Computed values

HSE06 gives hexagonal Cu1 Ge1 La3 Se7 (P6_3, hexagonal) a net spin moment of 0.00 μB/atom.
HSE06 gives BaAu2GeSe4 (C2221) a calculated band gap of 1.30 eV.
r2SCAN gives the hexagonal Hg5 Lu3 Tl1(10-10) surface (P6_3/mcm, hexagonal) a r2SCAN molecular adsorption energy of H2 of -0.22 eV.
r2SCAN gives monoclinic C5 O1 Zr6 (C2/m, monoclinic) a bulk elastic modulus of 227 GPa.
HSE06 predicts that Mn2Ti3O8 (C2/m) has a maximum magnetic moment on an individual atom of 4.23 μB, a J_s of 0.00 T and a ferromagnetic stabilization energy relative to the lowest competing magnetic order of -3 meV per magnetic atom.
r2SCAN gives orthorhombic Ge1 Rh5 V2 (Cmmm, orthorhombic) a mass density of 10.48 g/cm³, a decomposition energy (negative if stable) of -3 meV per atom, an atomization energy per atom of 5.54 eV per atom and an electronic DOS g(E_F) of 0.78 per eV per atom.
HSE06 predicts that the neutral V_O defect in monoclinic In1 O8 P2 Sc1 (C2/m, monoclinic) has a total magnetic moment change ΔM upon vacancy formation of 0.00 μB.
RPA, on RPBE's structures gives the orthorhombic ordered Zr0.25Ti0.75N(201) surface (Cmmm, orthorhombic) (sites: 2) a RPA adsorption energy of CO of -0.47 eV.
r2SCAN predicts that Ta4Nb2W3 (P-3m1) has a spin polarization P of the electric current (P < 0 for minority spin) of 0.00 %, a smallest unscreened plasma frequency for any polarisation direction of 6.21 eV, a maximum plasma frequency over all directions of 7.07 eV, a ρλ product of 6.7 10⁻¹⁶ Ω m², a resistivity times electron mean free path along the axis where the product is smallest of 6.3 10⁻¹⁶ Ω m² and a product of bulk resistivity and mean free path along the least favourable axis of 7.7 10⁻¹⁶ Ω m².
r2SCAN gives tetragonal In1 Ni6 Te2 (I-4m2, tetragonal) a G-modulus of 36 GPa and an E-modulus of 99 GPa.
r2SCAN+rVV10 gives the rhombohedral Al3 La2 Mg1(01-12) surface (R-3m, rhombohedral) a work function Φ of 3.07 eV.
band alignment in G0W0 (on r2SCAN's bands) gives the tetragonal In2 Mg1 Te4(100) surface (I-4, tetragonal) (remark: about 0.7 eV less on a face of like energy) an IP (G0W0) of 6.95 eV and a one-shot GW electron affinity at the most stable facet of 4.59 eV.
r2SCAN gives LiYGa4 (P-6m2) a mean atomic volume of 18.4 Å³/atom. Experimentally, LiYGa4 (P-6m2) has a volume of 18.48 Å³/atom (diffraction).
r2SCAN+rVV10 predicts that the cubic Ba4 O12 Ti1 Zr3(001) surface (Im-3m, cubic) has an E_surf of 1.34 J m⁻².
r2SCAN+D4 gives MoTeSe (Pnma) a bulk elastic modulus of 39 GPa.
r2SCAN gives the (201) surface of Nb36OsSi23 (Pmm2) an E_surf of 2.42 J m⁻².